Computed values

K4SnPbSe2Te2 in Pm, no. 6 | r²SCAN | average Pb nearest-neighbor distance: 2.694 angstrom | average Sn nearest-neighbor distance: 2.574 angstrom
Hf2PdSb3 in P-4m2, no. 115 | rev-vdW-DF2 | E_f: -0.50 eV per atom
Pt2Rh3Au4 in Fmm2 | LDA | magnetic moment: 0.18 μB per atom
Na4BrF3 in Pm-3m | MS2 | calculated bandgap energy: 5.60 eV
I in P2/c, no. 13, +1% biaxial strain in the (001) plane | TASK | calculated Eg^dir: 1.413 eV [measured: unstrained I (Cmce): band gap 1.3 eV]
Cu2CdHfSe2Te2 in Fmm2, no. 42, +1% biaxial strain in the (001) plane | r²SCAN (remark: without LO-TO splitting) | highest phonon wavenumber at q = 0 (without LO–TO splitting): 227 1/cm
Co3N in P6322, -1.5% biaxial strain in the (11-20) plane | HISS (remark: doubtful: the cell isn't fully relaxed) | calculated bandgap energy: 0.00 eV
ordered Sr1.5Ca0.5NCl in R-3m, no. 166 | GGA-PBEsol | static dielectric constant ε0: 22.3
KNaCdO2 in C2/m, no. 12 | MACE-MPA-0 (machine-learned potential) | shear modulus (VRH average): 20.54 GPa | modulus of elasticity (Hill average): 51.85 GPa | ν (Hill average): 0.262 | longitudinal acoustic velocity (polycrystalline average): 4.091 km s⁻¹ | shear sound speed (polycrystalline): 2.323 km s⁻¹ | Debye temperature (elastic): 293.3 K
NiPdAu2In8 in I4/mmm, no. 139 | BEEF-vdW | N(E) within ~0.4 eV of EF: 0.429 states/eV per atom
TaNb3Se2 in P4mm, +3% biaxial strain in the (001) plane, other dimensions held | LDA (VWN) | N(E) within ~0.2 eV of EF: 0.589 states/eV per atom
Li2TiF6 in P-31m, no. 162 | GGA-PBEsol (remark: doubtful) | hole effective mass mh* harmonically averaged over directions: 2.133 m_0
InGa4As2N2Sb in Cm, no. 8 | PET-OMAD-S (machine-learned potential) | shear modulus (VRH average): 40.35 GPa | modulus of elasticity (Hill average): 103.8 GPa | highest Γ-point phonon frequency of the simulation cell: 555.9 1/cm | mixing energy relative to InGa4As4Sb and InGa4N4Sb in the Cm structure: 74.95 meV per atom | ν (Hill average): 0.286 | longitudinal acoustic velocity (polycrystalline average): 4.747 km s⁻¹
ordered ZnAl0.5In1.5O4 in R-3m, no. 166 | GGA-PBEsol | shear sound speed (polycrystalline): 3.286 km s⁻¹ | Debye temperature (elastic): 479.5 K
MgScPtAg in F-43m, no. 216 | M06-SX | N(E) within ~0.2 eV of EF: 0.419 states/eV per atom | mean Fermi velocity ⟨vF⟩: 8.201 10⁵ m/s
RuNi in Pmmn, no. 59 | GGA-PBEsol | resistivity ρ at 300 K: 10.0 micro-ohm cm